crystal	space group	case	experimental value	functional	result
perovskite lutetium nickelate	#62	-	-	PBEsol	magnetic moment 0.17 μ_B/atom
trigonal HfS<sub>4</sub>Se<sub>6</sub>Sn<sub>4</sub>	#156	-1% isotropic strain within the (0001) plane	-	SevenNet-0+D3(BJ) (machine-learned potential)	cell volume per atom 23.6 A^3/atom
rutile SnO2	P42/mnm	+1.5% biaxial strain in the (100) plane	-	rigid-ion Morse (force field)	ΔE vs. the undeformed cell 5.314 meV atom⁻¹; mean in-plane stress σ<sub>∥</sub> (positive = tensile) 4.679 GPa
Zr4Ir4FeCoNi2Al4	I-42m	+4.5% biaxial strain in the (001) plane, other dimensions held	-	PBEsol	mean nearest-neighbor separation 2.752 Å; shortest Ir–neighbor distance in the first coordination shell 2.752 Å; largest Ir–ligand distance in the first coordination shell 2.767 Å
tetragonal C<sub>4</sub>GaTi<sub>8</sub>	#87	-	-	PET-OMAD-S (machine-learned potential)	cell volume per atom 13.0 A^3/atom
orthorhombic Ni<sub>3</sub>Pt<sub>5</sub>	#65	ferromagnetically ordered	-	r2SCAN	magnetic moment 0.55 μ_B/atom
Pd2Au3AgIn3	P-62m	at 10 GPa	-	r2SCAN	cell volume per atom 17.0 A^3/atom
VCo4Ga3	I4/mmm	-	-	r2SCAN+rVV10	magnetic moment 0.31 μ_B/atom
n = 2 Ruddlesden–Popper O<sub>7</sub>Sr<sub>3</sub>Ti<sub>2</sub>	-	+1.5% isotropic strain within the (100) plane	unstrained O7Sr3Ti2 (I4/mmm): band gap = 3.44 eV (powder, 295 K, diffuse reflectance)	HSE06	theoretical E<sub>gap</sub> 3.41 eV
tetragonal Ge<sub>4</sub>Ni<sub>3</sub>Y<sub>2</sub>Zn	#115	under an applied pressure of 16 GPa	-	HSE06	cell volume per atom 14.6 A^3/atom
cubic BCo<sub>6</sub>Hf<sub>2</sub>	#225	-	-	r2SCAN	cell volume per atom 11.6 A^3/atom
rhombohedral Al<sub>2</sub>AsIn<sub>4</sub>P<sub>3</sub>Sb<sub>2</sub>	#146	-1.5% isotropic strain within the (10-10) plane	-	HSE06	cell length c 20.68 Å; volumetric mass density 4.836 g/cc; mean nearest-neighbor separation 2.529 Å; shortest Sb–neighbor distance in the first coordination shell 2.625 Å; largest Sb–ligand distance in the first coordination shell 2.740 Å; strain perpendicular to the (10-10) plane 1.137 %
rhombohedral MgTe (magnesium telluride)	#166	-	-	r2SCAN+D3(BJ)	hole conductivity effective mass (directional harmonic mean) 0.512 m0; Voigt–Reuss–Hill shear modulus 8.93 GPa; Young's modulus (Voigt–Reuss–Hill average) 23.42 GPa; stiffness matrix element C11 57.11 GPa; stiffness matrix element C12 30.70 GPa
hexagonal CHI<sub>3</sub>	#173	under an applied pressure of 3 GPa	-	rVV10	hole conductivity effective mass (directional harmonic mean) 0.561 m0
rhombohedral Al<sub>2</sub>CoFe<sub>4</sub>	#166	under an applied pressure of 2 GPa	-	MS-B86bl	DOS near E<sub>F</sub> (about ±0.2 eV) 0.651 states/eV per atom; spin polarization ratio near the Fermi energy -14.69 %; maximum spin magnetic moment on a single atom 2.192 μ_B
hexagonal AlFe<sub>3</sub>Ge<sub>2</sub>	#191	ferromagnetically ordered	-	PBEsol	cell volume per atom 13.9 A^3/atom